First-principles data

LAK predicts that BaSrRhGe [R3m] has a calculated band gap of 0.0 eV.
PBEsol gives BaSrSi4 [P2/m, monoclinic] a calculated band gap of 0.0 eV.
PBEsol+DMFT predicts that VTe2 [R3m, rhombohedral] (at 1.5 GPa) has a calculated band gap of 0.0 eV.
sX-LDA predicts that CsRbO2 [C2/c, monoclinic] (on the lattice of CsKO2) has a calculated band gap of 3.4 eV.
r2SCAN+rVV10 predicts that C12H12N2Te2 [P-1] (+3% uniaxial strain along [001]) has a calculated band gap of 1.5 eV.
GW (G0W0 from r2SCAN) gives MgAg2GeTe4 [Ama2] a calculated band gap of 0.9 eV.
HSE12 predicts that ZrSn4S4Se6 [P3m1] has a calculated band gap of 1.4 eV.
r2SCAN predicts that In3AlSb4 [R-3m, rhombohedral] has a calculated band gap of 0.0 eV.
PBEsol gives Au2Cu7Sn3 [P3m1, trigonal] (on the lattice of Ni2Cu7Sn3) a calculated band gap of 0.0 eV.
OFR2 predicts that CaRuN3 [Cmcm, orthorhombic] (on the lattice of CaFeN3) has a calculated band gap of 0.0 eV.
PBEsol+DMFT predicts that TiNiCo2 [P4/mmm] (at 7.5 GPa) has a calculated band gap of 0.0 eV.
DD-r2SCANH gives MnRh2S4 [Fd-3m] a calculated band gap of 1.3 eV.
PBEsol gives ZrNb2N [P4/nmm, tetragonal] a calculated band gap of 0.0 eV.
HSE06 predicts that CrNiSi [Pnma, orthorhombic] (spins up-up-down-down) has a calculated band gap of 0.0 eV.
r2SCAN predicts that Sn3CuAg2 [R-3c] has a calculated band gap of 0.0 eV.
SG4 gives Hg5S2Te3 [I-4m2, tetragonal] (+3.38% shear strain between [001] and [110]) a calculated band gap of 0.0 eV.
N12 gives MnCo4Ga3 [Pmmm] (+2.4% biaxial strain in the (100) plane) a calculated band gap of 0.0 eV.
HSEsol gives Mo3S4Te2 [P3m1] a calculated band gap of 0.0 eV.
N12-SX gives V2N [P42/mnm, tetragonal] a calculated band gap of 0.0 eV.
HSE06 predicts that Ag5Au2 [I4/mmm, tetragonal] (-1% biaxial strain in the (100) plane) has a calculated band gap of 0.0 eV.
HSE06 gives TiSTe [P2/m, monoclinic] a calculated band gap of 0.0 eV.
DD-PBE0 gives C4F12O5Sb2 [C2/c, monoclinic] (at 2 GPa) a calculated band gap of 9.1 eV.
HSE06@PBE gives Ge3Si [C2/m] (+0.5% uniaxial strain along [100]) a calculated band gap of 0.9 eV.
HSE12s+SOC predicts that Sc6Bi2SbTe3 [C2/m, monoclinic] has a calculated band gap of 0.0 eV.
PBEsol predicts that Zr2FeRh [P4/mmm, tetragonal] has a calculated band gap of 0.0 eV.
v2-sregTM predicts that Ca2AuCu4As3 [P-4m2] (+1.2% biaxial strain in the (001) plane) has a calculated band gap of 0.0 eV.
HSE12s gives La5Cd2Sn [I4/mcm, tetragonal] (-2.4% biaxial strain in the (001) plane) a calculated band gap of 0.0 eV.
PBEsol+D3(BJ) gives HgGa2Se4 [I-4, tetragonal] (on the lattice of HgGa2S4) a calculated band gap of 1.1 eV. In the lab, unstrained HgGa2Se4 (I-4) shows a band gap of 1.93 eV (a direct gap, at an unstated temperature).
r2SCAN gives CuBr3 [R-3m, rhombohedral] a calculated band gap of 0.0 eV.
GW (G0W0 from r2SCAN) gives LaScAl2O6 [P-3m1, trigonal] (+1.5% uniaxial strain along [11-20], other dimensions held) a calculated band gap of 5.3 eV.
evGW0@r2SCAN predicts that InGeTe3 [P-31m, trigonal] has a calculated band gap of 1.0 eV.
LMBJ predicts that BaAlBO3F2 [P63/m, hexagonal] (at 4 GPa) has a calculated band gap of 8.9 eV. In the lab, BaAlBO3F2 (P-62c) at ambient pressure shows an optical gap of 7.52 eV (UV absorption edge).